Crystal, Symmetry, System, observed, Theory, Remark, Result
TiNH, F-43m, lattice parameters set to ZrNH values, -, B1WC, -, min. optical phonon freq. at Γ (imag. as negative) -315.9 cm^-1
Ir2Si, Fm-3m, -, -, LDA, -, formation energy per atom -0.46 eV atom⁻¹
ordered Al0.5In0.5P0.25As0.25Sb0.5, Cm, "-1.5% uniaxial deformation along [100], cell otherwise fixed", -, HSE06, -, ⟨dNN⟩ 2.528 Å; distance from indium to the closest atom in its first coordination shell 2.540 Å; longest center-to-vertex distance in the In coordination polyhedron 2.790 Å
Pd5Sn, C2/m, biaxially strained by -3% in the (010) plane, -, HSE06, -, atomic volume 15.3 Å³ per atom
Ir, R-3m, -, Ir (Fm-3m): volume = 14.15 Å³/atom (diffraction), MS2, -, atomic volume 14.0 Å³ per atom
TaCr2Mn, F-43m, biaxially strained by -1.2% in the (111) plane, -, PBEsol, -, atomic volume 12.4 Å³ per atom
Ta3Rh, Pm-3n, -, "band gap = 0 eV (A15, a metal, no gap)", HISS+SOC, -, computed energy band gap 0.00 eV
KLiTlSb, R3m, -, -, r2SCAN-L, -, computed energy band gap 0.50 eV
PtPdNi2, Cmmm, -, -, LDA (VWN), -, density of states within about 0.4 eV of the Fermi energy 1.599 states/eV per atom; spin polarisation in the vicinity of the Fermi level -42.62 %; largest atomic spin magnetic moment 0.746 μ_B
InSn2, I4/mmm, -, -, AM05, doubtful: it relaxed to a cell whose proportions differ from the given one's by over 8%, computed energy band gap 0.00 eV
GaPS2Se2, P1, -, -, PBEsol, -, min. optical phonon freq. at Γ (imag. as negative) 65.68 cm^-1; ε∞ (isotropic average) 6.928; orientationally averaged refractive index in the long-wavelength limit 2.632
CsRb2Au3Sb2, R-3m, lattice parameters set to CsRb2Au3As2 values, -, r2SCAN, without LO-TO splitting, maximum zone-center phonon frequency (no LO-TO splitting) 201 cm^-1
Zr6WPt, I4/mmm, -, -, HSE06, -, atomic volume 20.7 Å³ per atom
NaLaSe2, R-3m, -, -, PBEsol, -, atomic volume 27.7 Å³ per atom
delafossite AgAlO2, R-3m, -, AgAlO2 (P63/mmc): volume = 11.09 Å³/atom (diffraction), r2SCAN, -, atomic volume 11.0 Å³ per atom
ordered Ta1.5Nb1.5S2, Amm2, -, -, rev-vdW-DF2, doubtful, density of states within about 0.4 eV of the Fermi energy 0.495 states/eV per atom